Calculated properties

According to HSE06, rhombohedral cadmium tin fluoride (CdSnF6) (R-3, no. 148) has a calculated smallest direct gap of 6.168 eV.
At the TPSSh level, beta-TeO3 (-0.8% uniaxial strain along [0001]) shows a calculated smallest direct gap of 2.542 eV.
Experiment gives KO3I (P1) an optical gap of 4.02 eV (single crystal, 298 K, optical absorption edge). According to HSE06, rhombohedral KO3I (R3m, no. 160) has a calculated smallest direct gap of 3.572 eV.
At the GW (G₀W₀@PBEsol) level, monoclinic HfGe2Si3N8 (Cc, no. 9) shows a calculated smallest direct gap of 4.514 eV.
At the HSE06 level, trigonal HfZr2SiC4 (P3m1, no. 156) (at 5 GPa) shows a calculated smallest direct gap of 1.660 eV and a hole mass (harmonic mean over directions) of 1.095 m_e.
At the PBEsol level, a nanosheet of tin sulfide (SnS2) (-1.2% biaxial strain in its plane) shows a calculated smallest direct gap of 1.809 eV.
Measurements on Cs2AgBiBr6 (Fm-3m) find a smallest direct gap of 2.5 eV (film, optical absorption). According to TPSS, elpasolite Cs2AgBiBr6 (+1% biaxial strain in the (111) plane) has a calculated smallest direct gap of 2.376 eV.
According to B3LYP, ZnHgSe2 (P21/m) (on the lattice of ZnHgS2) has a calculated smallest direct gap of 1.425 eV.